Within DFT-PBE, the (010) facet of VRuO4 in Cmmm (film 6.7 angstroms in thickness) is found to have a density of states within about 0.2 eV of the Fermi level of 0.751 states/eV per atom.
Within hybrid DFT (HSE06), Sb4Se3TeS2 in Pm is found to have a theoretical band gap of 0.39 eV.
Within PET-OMAD-S (machine-learned potential), ZnAl2Se4 in C2 is found to have a volume of 23.5 Å³/atom. In the lab, ZnAl2Se4 (I-4) shows a volume of 23.58 Å³/atom (diffraction).
Within PBE+D3(BJ), an ultrathin sheet of alpha-V2O5 (layer count 1) is found to have a theoretical smallest direct gap of 2.327 eV. In experiments on bulk V2O5 (Pmmn), the smallest direct gap is 2.3 eV (powder, diffuse reflectance).
HfGeO4 in Pc was studied in DFT-PBE, where its static dielectric constant equals 16.7.
Palladium incorporated on the copper sublattice in ZrCu2Cd in Fm-3m (1 of 16 replaced) was studied in PET-MAD-S 1.6 (machine-learned potential), where its substitution energy equals -0.75 eV.
Within DFT-PBE, ordered In0.5Ga0.5N in C2/m is found to have a lattice constant a of 5.492 Å, a lattice constant b of 3.179 Å, a lattice constant c of 5.519 Å, a density of 7.763 g/cm³, a mean distance to the nearest neighbour of 2.206 Å and a mean distance from In to its 6 nearest neighbours of 2.322 Å.
The (110) facet of chalcopyrite CuGaS2 in I-42d (film 3.8 angstroms in thickness) was studied in DFT (LDA), where its electron affinity equals 3.78 eV.
Ga3Al2PSb3As in Cm was studied in DFT-PBEsol, where its formation energy equals -0.22 eV/atom.
Within DFT-PBE, monoclinic Ga2S3 is found to have a mean distance from S to its 2 nearest neighbours of 2.306 Å.
Ba4Zr3TiO12 in Im-3m was studied in HSEsol (remark: doubtful: it includes the strain energy of another functional's geometry), where its energy of mixing from BaTiO3 and BaZrO3 in the Pm-3m structure equals 7.784 meV/atom.
Tin incorporated on the bismuth sublattice (next to 1 Se and 5 Te) in Bi3SbSeTe5 in P1 (1 of 9 replaced) was studied in r²SCAN+rVV10 (remark: doubtful: it includes the strain energy of another functional's geometry), where its substitution energy equals 0.20 eV.
Within DFT (r2SCAN), the (110) surface of zinc-blende SiGe in F-43m (9.8 Å film, hydrogen-capped) is found to have an ionization potential of 4.67 eV.
The (11-20) facet of NiCoSi4 in R-3m (film 5.7 angstroms in thickness) was studied in DFT-PBE, where its work function equals 4.86 eV.
The (0001) facet of beta-Si3N4 (film 7.3 angstroms in thickness) was studied in PBE+D3(BJ), where its ionization potential equals 5.77 eV.
ilmenite NiTiO3 was studied in DFT (r2SCAN) (remark: not the ground state), where its lattice constant a equals 5.024 Å, its lattice constant c equals 13.72 Å, its density equals 5.132 g/cm³, its mean distance to the nearest neighbour equals 1.901 Å and its mean distance from Ni to its 6 nearest neighbours equals 2.061 Å. As measured, it has a = 5.031, c = 13.788 Å (ilmenite, 298 K) and a density of 5.08 g/cm³.
Within DFT (r2SCAN), the (11-20) facet of NiP2O6 in P-31m (film 9.0 angstroms in thickness) (remark: not the ground state) is found to have a magnetic moment of 0.22 μB/atom.
petříčekite (CuSe2) was studied in DFT (LDA), where its density of states within about 0.4 eV of the Fermi level equals 0.450 states/eV per atom.
A (11-20)-oriented slab of ordered Ga0.5Al0.5N (around 8 Å in thickness) was studied in DFT-PBEsol, where its theoretical band gap equals 2.14 eV.
Within HSE06+D3(BJ), the (110) facet of rock-salt SrTe (film 11.9 angstroms in thickness) is found to have an ionization potential of 4.54 eV.
Ag3NbO4 in C2/c was studied in PW91 (remark: doubtful), where its hole mass (harmonic mean over directions) equals 1.512 m_e.
The (100) facet of ordered InAs0.8Sb0.2 in I-4m2 (film 4.4 angstroms in thickness) was studied in DFT (LDA), where its electron affinity equals 3.81 eV.
The (100) facet of ordered InSe0.5S0.5 in Pmn21 (film 8.2 angstroms in thickness) was studied in DFT (r2SCAN), where its electron affinity equals 4.32 eV.
Sulfur incorporated on the arsenic sublattice in Ga3NPAs in P3m1 (1 of 4 replaced) was studied in DFT-PBEsol, where its density of states within about 0.4 eV of the Fermi level equals 0.089 states/eV per atom.
The (0001) facet of AgCu3O2 in R-3m (film 12.5 angstroms in thickness) was studied in MACE-MPA-0 (machine-learned potential), where its surface energy equals 0.29 J/m2.
The (11-20) facet of WSiC2 in P3m1 (film 7.7 angstroms in thickness) was studied in DFT (LDA), where its theoretical band gap equals 0.00 eV.
The (110) facet of zinc-blende GaP in F-43m (film 15.4 angstroms in thickness) was studied in DFT-PBE, where its electron affinity equals 4.13 eV. Experiment gives it an electron affinity of 3.45 eV (single crystal, (110) face, cleaved surface, approximate preliminary value, photoemission).
Selenium incorporated on the phosphorus sublattice in GaAlPAs in Pmm2 (with 12.5% selenium) was studied in DFT (r2SCAN), where its lattice constant a equals 3.984 Å, its lattice constant b equals 3.937 Å, its lattice constant c equals 5.557 Å, its mean distance from the doped site to its 4 nearest neighbours equals 2.550 Å and its change in volume per atom equals 1.123 %.
The (001) surface of monoclinic ZrO2 in P21/c (7.8 Å film) was studied in DFT (LDA) (remark: doubtful: it includes the strain energy of another functional's geometry), where its surface energy equals 1.77 J/m2. Measurements on ZrO2 (monoclinic, P21/c) find a mean surface energy of 1.9 J/m² (surface enthalpy, derived from experimental data).
Within PET-OMat-S (machine-learned potential), Co2Cu in P2/m is found to have a lowest optical phonon at the zone centre (negative if imaginary) of 104.1 cm⁻¹.
Within DFT-PBE, the (010) facet of M'-YTaO4 in P2/c (film 16.6 angstroms in thickness) is found to have an ionization potential of 7.53 eV.
Within DFT-PBE, a neutral magnesium vacancy (site 3 of 3) in Mg5Zn2O7 in C2/m (supercell size: 42 atoms) (remark: doubtful) is found to have a net spin moment of the cell of 2 μB.